| formula | space group | system | theory | remark | result | observed |
|---|---|---|---|---|---|---|
| Mg3Br4Cl2 | - | 2D sheet | rev-vdW-DF2 | - | ionization energy 8.2 eV | - |
| PbSnO2 | Pmma | - | rev-vdW-DF2 | - | ΔE_f -1.4 eV/atom | - |
| phi-AgIn2 | I4/mcm | - | PET-MAD-S 1.6 (machine-learned potential) | - | cell volume per atom 23 Å3/atom | volume 22.17 Å³/atom (diffraction) |
| TaWC | P3m1 | (11-20) slab, film 7.7 angstroms in thickness | r²SCAN | - | surface energy γ 3.7 J m-2 | - |
| PdPtSTe | Pmm2 | - | LDA | doubtful | near-Fermi-level density of states (DOS, window half-width ≈ 0.4 eV) 0.254 states/eV per atom | - |
| Au3Li | Pm-3m | (111) slab, film 4.6 angstroms in thickness | PBEsol | - | surface energy γ 0.9 J m-2 | - |
| Al4Sb2AsBi | I-42m | - | PW91 | doubtful: it includes the strain energy of another functional's geometry | ΔE_f -0.2 eV/atom | - |
| ZrTa4C5 | R-3m | Mo substituting for Zr, 1 in 4 | r²SCAN | - | energy of substitution 2.6 eV | - |
| rock-salt TiC | Fm-3m | Hf substituting for Ti, 1 in 16 | r²SCAN | - | near-Fermi-level density of states (DOS, window half-width ≈ 0.4 eV) 0.136 states/eV per atom | - |
| BiSbSe3 | - | neutral selenium vacancy defect (next to 3 Bi and 3 Sb) in a sheet, 35 atoms/cell | PBE0@PBE | - | calculated largest gap near E_F 1.770 eV; calculated HOMO-LUMO energy gap ΔE_HL 1.770 eV | - |
| ReSTe | F-43m | (001) surface, 15.1 Å film | PET-MAD-S 1.6 (machine-learned potential) | - | surface energy γ 0.6 J m-2 | - |
| ordered Ti3Al0.75In0.25N | Im-3m | - | MACE-MPA-0 (machine-learned potential) | - | cell volume per atom 14 Å3/atom | - |
| Ga4As3Sb | R3m | neutral Sb vacancy, 32-atom cell | LDA | doubtful | total spin magnetic moment of the cell 0.406 μB; maximum local spin moment 0.082 μB | - |
| yttrium nickel borocarbide (YNi2B2C) | I4/mmm | neutral boron vacancy defect, 30-atom supercell, elemental reference states | r²SCAN | doubtful: it includes the strain energy of another functional's geometry | formation energy 2.2 eV | - |
| KHgAs | P63/mmc | neutral potassium vacancy defect, 24 atoms/cell | r²SCAN | - | calculated HOMO-LUMO energy gap ΔE_HL 0.000 eV | - |
| Pb3SSe2 | Immm | neutral selenium antisite on the lead site (site 2 of 2), 30-atom supercell, elemental reference states | PBE | - | formation energy 2.1 eV | - |